DFT (r2SCAN) run on hcp Ag [No. 194] finished: resistivity from phonons at 300 K (in the basal plane) = 1.995 μΩ cm, resistivity from phonons at 300 K (along c) = 1.916 μΩ cm, electron-phonon coupling constant λ = 0.151, electrons' mean free path at 300 K = 44.75 nm; vs experiment: Ag (Fm-3m): resistivity 1.62 μΩ cm (bulk), resistivity 1.59 μΩ cm (bulk), electron–phonon coupling constant 0.13 (recommended thermodynamic lambda)
DFT (r2SCAN) run on HfMoSi [No. 189] (remark: doubtful) finished: resistivity from phonons at 300 K (in the basal plane) = 171.5 μΩ cm, resistivity from phonons at 300 K (along c) = 77.19 μΩ cm, electron-phonon coupling constant λ = 0.912, electrons' mean free path at 300 K = 1.403 nm
DFT (PBEsol) run on W5Mo3 [P4/mmm] finished: resistivity from phonons at 300 K (in the basal plane) = 5.285 μΩ cm, resistivity from phonons at 300 K (along c) = 5.871 μΩ cm, electron-phonon coupling constant λ = 0.305, electrons' mean free path at 300 K = 15.76 nm
DFT (r2SCAN) run on Ru [No. 166] finished: resistivity from phonons at 300 K (in the basal plane) = 9.643 μΩ cm, resistivity from phonons at 300 K (along c) = 20.56 μΩ cm, electron-phonon coupling constant λ = 0.630, electrons' mean free path at 300 K = 5.894 nm; vs experiment: Ru (P63/mmc): electron–phonon coupling constant 0.4; Ru (hcp, P63/mmc): resistivity 7.62 μΩ cm (in the basal plane, 300 K); Ru (hexagonal, P63/mmc): resistivity 5.7 μΩ cm (single crystal, along c, 298 K)
DFT (r2SCAN) run on CuAg3 [No. 187] finished: resistivity from phonons at 300 K (in the basal plane) = 4.203 μΩ cm, resistivity from phonons at 300 K (along c) = 4.522 μΩ cm, electron-phonon coupling constant λ = 0.306, electrons' mean free path at 300 K = 20.56 nm
DFT (r2SCAN) run on ordered Ba0.5Ca0.5 [No. 166] finished: resistivity from phonons at 300 K (in the basal plane) = 60.28 μΩ cm, resistivity from phonons at 300 K (along c) = 80.32 μΩ cm, electron-phonon coupling constant λ = 0.403, electrons' mean free path at 300 K = 5.496 nm
DFT (PBEsol) run on Hf2VAu [No. 123], constrained to the Ti2VAu lattice finished: resistivity from phonons at 300 K (in the basal plane) = 21.73 μΩ cm, resistivity from phonons at 300 K (along c) = 23.99 μΩ cm, electron-phonon coupling constant λ = 0.588, electrons' mean free path at 300 K = 3.929 nm
DFT (r2SCAN) run on MoTa3Nb2C3 [No. 156] finished: resistivity from phonons at 300 K (in the basal plane) = 20.86 μΩ cm, resistivity from phonons at 300 K (along c) = 16.62 μΩ cm, electron-phonon coupling constant λ = 0.209, electrons' mean free path at 300 K = 12.66 nm
DFT (r2SCAN) run on NbW2Ir3 [No. 123] finished: resistivity from phonons at 300 K (in the basal plane) = 9.338 μΩ cm, resistivity from phonons at 300 K (along c) = 14.57 μΩ cm, electron-phonon coupling constant λ = 0.485, electrons' mean free path at 300 K = 9.041 nm
DFT (r2SCAN) run on LaTiSi3 [P63/mmc] finished: resistivity from phonons at 300 K (in the basal plane) = 23.25 μΩ cm, resistivity from phonons at 300 K (along c) = 25.11 μΩ cm, electron-phonon coupling constant λ = 0.193, electrons' mean free path at 300 K = 13.60 nm
DFT (r2SCAN) run on D019 Ti3In [No. 194] finished: resistivity from phonons at 300 K (in the basal plane) = 97.77 μΩ cm, resistivity from phonons at 300 K (along c) = 42.21 μΩ cm, electron-phonon coupling constant λ = 0.298, electrons' mean free path at 300 K = 4.319 nm
DFT (r2SCAN) run on CaCu2Zn2 [No. 139] finished: resistivity from phonons at 300 K (in the basal plane) = 9.343 μΩ cm, resistivity from phonons at 300 K (along c) = 14.34 μΩ cm, electron-phonon coupling constant λ = 0.403, electrons' mean free path at 300 K = 10.17 nm
DFT (r2SCAN) run on TiTa2V3N6 [P3m1] finished: resistivity from phonons at 300 K (in the basal plane) = 33.32 μΩ cm, resistivity from phonons at 300 K (along c) = 276.7 μΩ cm, electron-phonon coupling constant λ = 0.382, electrons' mean free path at 300 K = 12.61 nm
DFT (r2SCAN) run on ZrNbCGe [No. 164] finished: resistivity from phonons at 300 K (in the basal plane) = 26.04 μΩ cm, resistivity from phonons at 300 K (along c) = 50.08 μΩ cm, electron-phonon coupling constant λ = 0.473, electrons' mean free path at 300 K = 5.599 nm
DFT (PBEsol) run on ordered Zr0.5Ti0.5N [No. 164] finished: resistivity from phonons at 300 K (in the basal plane) = 33.78 μΩ cm, resistivity from phonons at 300 K (along c) = 9.971 μΩ cm, electron-phonon coupling constant λ = 0.375, electrons' mean free path at 300 K = 7.673 nm
DFT (r2SCAN) run on Ir5Rh [P4/mmm] finished: resistivity from phonons at 300 K (in the basal plane) = 5.376 μΩ cm, resistivity from phonons at 300 K (along c) = 6.154 μΩ cm, electron-phonon coupling constant λ = 0.418, electrons' mean free path at 300 K = 7.896 nm